Compound, Symmetry, System, Method, Remark, Calculated VBM–CBM gap [eV], expt.
LiRhRuI6, Fdd2, -, HSE06, -, 1.4, -
Li2ZrN2, P-3m1, -, PBE, -, 1.7, -
monoclinic Sr4PbO5, C2/m, -, HSE06, -, 3.9, -
Ce3Mn2Ta2O12, P1, -, PBE, -, 0.0, -
orthorhombic MgNiP, Pnma, -, r2SCAN, -, 0.0, -
rhombohedral Rb3SBr, R3c, -, r2SCAN, -, 1.9, -
Al2B2P2O11, C2, -, DD-r2SCANH, -, 11.0, -
hexagonal SrBe3O4, P-62c, -, PBE, -, 4.1, -
monoclinic Ga2Cr3O8, C2/m, -, HSE06, -, 2.0, -
Li3AuO3, C2/m, -, HSE06, -, 3.1, -
tetragonal CaTiN2, I-42d, -, PBE, -, 2.6, -
cubic AcPtSb, P213, -, r2SCAN, -, 0.0, -
rhombohedral CsTlO2, R-3m, -, HSE06+D3, -, 2.3, -
monoclinic CuWO4 (copper(II) tungstate), P21, -, r2SCAN, -, 1.0, CuWO4 (P-1): band gap 2.25 eV
monoclinic RbLi3TiS4, P2, -, r2SCANh, -, 3.4, -
orthorhombic KB2H7, P21212, -, PBE, -, 6.3, -
monoclinic LuAuTe2, C2/m, -, HSE06, -, 1.4, -
tetragonal ordered K1.5Na0.5WTcO6, I-42d, -, r2SCAN+rVV10, -, 0.9, -
tetragonal NaNiPd2O4, P42/mmc, -, r2SCAN, -, 0.0, -
orthorhombic Li2TiTeO6, Pnn2, -, HSE06, -, 4.2, band gap 3.67 eV
PrAgS2, P-421m, -, HSE06, 4f levels left out, 2.1, -
tetragonal LiBeAs, P4/nmm, -, HSE06, -, 1.6, -
CsAs3O4Cl2, P1, -, r2SCANh, -, 4.9, -
orthorhombic V3MnB2, Amm2, spin polarization neglected, r2SCAN, -, 0.0, -
trigonal BaB2O3F2, P31m, -, HSE06, -, 8.9, -
cubic YCoTe, F-43m, -, HSE06, -, 1.3, -
CaLaH5, P4/mmm, -, HSE06, -, 1.4, -
BaAlSbO, P63mc, -, r2SCAN, -, 1.8, -
hexagonal KNbS2, P63/mmc, -, HSEsol, -, 1.2, -
rhombohedral Li2ZrTeO6, R3, -, evGW0, -, 5.9, band gap 4.06 eV
tetragonal Ru2TiSb, I4/mmm, -, r2SCAN+rVV10, -, 0.0, -
orthorhombic Cs3Tl2Cl5, Cmmm, -, HSE06, -, 4.2, -